BaPtZn (space group P6$_3$/mmc, No. 194) (under uniaxial strain of +2% in the [11$\bar{2}$0] direction) was studied in vdW-DF-cx, where its DOS within ~0.2 eV of E$_F$ equals 0.438 states/eV per atom.
Within BLYP, SnGe4 (space group R3m) (at 6 GPa) is found to have a DOS within ~0.2 eV of E$_F$ of 0.054 states/eV per atom.
Zr$_2$V$_2$CN (space group P2/m, No. 10) was studied in HSE06, where its DOS within ~0.2 eV of E$_F$ equals 0.434 states/eV per atom.
Within vdW-DF-cx, NiAu$_4$Cu$_2$ (space group I4/mmm, No. 139) is found to have a DOS within ~0.2 eV of E$_F$ of 0.389 states/eV per atom.
PtNi$_2$Co$_3$ (space group P4/mmm, No. 123) was studied in r2SCAN+rVV10, where its DOS within ~0.2 eV of E$_F$ equals 0.810 states/eV per atom, its DOS spin polarization near E$_F$ equals -62.68 % and its largest local magnetic moment (spin contribution) equals 2.032 μB.
Within rVV10, HfTi$_2$Te$_6$ (space group P$\bar{3}$1m, No. 162) is found to have a DOS within ~0.2 eV of E$_F$ of 0.503 states/eV per atom, an isotropic shear modulus μ (Hill approximation) of 19.18 GPa, an E$_{Hill}$ of 48.10 GPa, a second-order elastic constant C$_{11}$ of 73.59 GPa, a second-order elastic constant C$_{12}$ of 20.13 GPa and a second-order elastic constant C$_{13}$ of 17.15 GPa.
Within WC, D03 Fe3Ga (space group Fm-3m) is found to have a DOS within ~0.2 eV of E$_F$ of 1.012 states/eV per atom, an average v$_F$ of 2.387 10⁵ m/s, a DOS spin polarization near E$_F$ of -46.00 % and a largest local magnetic moment (spin contribution) of 2.436 μB. In experiments on Fe3Ga (Fm-3m), the ordered moment is 1.7 μB (for Fe).
V5Mo2 (space group I4/mmm) (at 10 GPa) was studied in LDA, where its DOS within ~0.2 eV of E$_F$ equals 1.132 states/eV per atom.
Within optB86b-vdW, Ni$_2$PtAl$_3$ (space group Cmmm, No. 65) (constrained to the Ni$_2$CuAl$_3$ lattice) is found to have a DOS within ~0.2 eV of E$_F$ of 0.356 states/eV per atom.
Within HISS, Zr$_2$Al (space group I4/mcm, No. 140) is found to have a DOS within ~0.2 eV of E$_F$ of 0.757 states/eV per atom.
Mg$_3$Pt$_2$ZnSi$_2$ (space group P3m1, No. 156) was studied in LDA, where its DOS within ~0.2 eV of E$_F$ equals 0.262 states/eV per atom.
TbY2AuZn2 (space group P-3m1) was studied in HSE12, where its DOS within ~0.2 eV of E$_F$ equals 0.523 states/eV per atom, its DOS spin polarization near E$_F$ equals -2.27 % and its largest local magnetic moment (spin contribution) equals 6.156 μB.
Within r2SCAN+SOC, V$_3$Mo$_2$ (space group R$\bar{3}$m, No. 166) (under uniaxial strain of -0.75% in the [0001] direction) is found to have a DOS within ~0.2 eV of E$_F$ of 0.863 states/eV per atom, an energy difference ΔE with respect to the unstrained lattice of 0.490 meV atom⁻¹ and a uniaxial stress σ (positive in tension) of -1.026 GPa.
Within BEEF-vdW, YGa$_2$Ge$_2$ (space group I4/mmm, No. 139) is found to have a DOS within ~0.2 eV of E$_F$ of 0.356 states/eV per atom.
AlAg$_2$ (space group I4/mmm, No. 139) was studied in HSE06, where its DOS within ~0.2 eV of E$_F$ equals 0.190 states/eV per atom and its average v$_F$ equals 13.45 10⁵ m/s.
Within r2SCAN, Rh$_3$Zn$_2$Sb (space group P$\bar{3}$m1, No. 164) is found to have a DOS within ~0.2 eV of E$_F$ of 0.514 states/eV per atom, a Drude plasma energy ħω_p averaged over directions of 4.516 eV, an intraband plasma frequency ω$_p$ (E ∥ ab) of 4.413 eV, an unscreened plasma frequency along c of 4.716 eV, a direction-averaged ρλ of 14.80 10⁻¹⁶ Ω m² and a ρ$_{0λ}$ within the basal plane of 14.89 10⁻¹⁶ Ω m².
Within rev-vdW-DF2, B1 InSe (under uniaxial strain of +3% in the [001] direction) is found to have a DOS within ~0.2 eV of E$_F$ of 0.449 states/eV per atom, an average v$_F$ of 8.849 10⁵ m/s, an energy difference ΔE with respect to the unstrained lattice of 2.290 meV atom⁻¹ and a uniaxial stress σ (positive in tension) of 0.706 GPa.
Within HSE06, MgRh$_2$In (space group Fm$\bar{3}$m, No. 225) is found to have a DOS within ~0.2 eV of E$_F$ of 0.249 states/eV per atom and an average v$_F$ of 9.641 10⁵ m/s.
Ti$_6$AgSn (space group P$\bar{6}$m2, No. 187) was studied in PBEsol (remark: doubtful: the average over energy may be far from the value at the Fermi level itself, and can even change the other way), where its DOS within ~0.2 eV of E$_F$ equals 1.209 states/eV per atom.
Within HSE12s+SOC, BaAgSi (space group P6$_3$/mmc, No. 194) is found to have a DOS within ~0.2 eV of E$_F$ of 0.658 states/eV per atom.
Within PBEsol, CsVS$_2$ (space group C2/c, No. 15) (under uniaxial strain of -3% in the [010] direction) is found to have a DOS within ~0.2 eV of E$_F$ of 0.581 states/eV per atom, a DOS spin polarization near E$_F$ of -48.59 %, a largest local magnetic moment (spin contribution) of 0.334 μB, an energy difference ΔE with respect to the unstrained lattice of 1.618 meV atom⁻¹ and a uniaxial stress σ (positive in tension) of -0.600 GPa.
AgTeF$_6$ (space group Fm$\bar{3}$m, No. 225) (+1.6% biaxial strain parallel to (111)) was studied in HISS, where its DOS within ~0.2 eV of E$_F$ equals 0.241 states/eV per atom, its energy difference ΔE with respect to the unstrained lattice equals 0.432 meV atom⁻¹ and its mean in-plane stress (negative in compression) equals 0.196 GPa.
Within PBEsol, TaCu$_3$ (space group I4/mmm, No. 139) (constrained to the TaNi$_3$ lattice) is found to have a DOS within ~0.2 eV of E$_F$ of 0.637 states/eV per atom and an average v$_F$ of 3.598 10⁵ m/s.
Within r2SCAN+SOC, TiAg$_2$Al$_3$ (space group Pm, No. 6) is found to have a DOS within ~0.2 eV of E$_F$ of 0.348 states/eV per atom.
Within r2SCAN, ordered TiGe$_{0.5}$Si$_{1.5}$ (space group Cm, No. 8) is found to have a DOS within ~0.2 eV of E$_F$ of 0.442 states/eV per atom, a Drude plasma energy ħω_p averaged over directions of 6.071 eV and a direction-averaged ρλ of 9.915 10⁻¹⁶ Ω m².
Within PBEsol, RuPtO4 (space group Cmmm) (at 6 GPa) is found to have a DOS within ~0.2 eV of E$_F$ of 0.608 states/eV per atom.
Within AM05, SrAg$_2$Au (space group R3m, No. 160) is found to have a DOS within ~0.2 eV of E$_F$ of 0.339 states/eV per atom and an average v$_F$ of 7.904 10⁵ m/s.
Ba2NiCd (space group R3m) was studied in LDA, where its DOS within ~0.2 eV of E$_F$ equals 0.807 states/eV per atom and its average v$_F$ equals 3.183 10⁵ m/s.
Ti$_4$RuPd (space group P4/mmm, No. 123) (-1% biaxial strain parallel to (001)) was studied in HSE06 (remark: doubtful: the average over energy may be far from the value at the Fermi level itself, and can even change the other way), where its DOS within ~0.2 eV of E$_F$ equals 0.531 states/eV per atom.
Within LDA, Ca3ZnAg2 (space group P4/mmm) is found to have a DOS within ~0.2 eV of E$_F$ of 0.761 states/eV per atom.
Au$_3$Ag$_2$ (space group C2/m, No. 12) (-1.2% biaxial strain parallel to (001)) was studied in MGGAC, where its DOS within ~0.2 eV of E$_F$ equals 0.251 states/eV per atom.
Zr$_3$SiC (space group Pm$\bar{3}$m, No. 221) was studied in OFR2, where its DOS within ~0.2 eV of E$_F$ equals 0.787 states/eV per atom.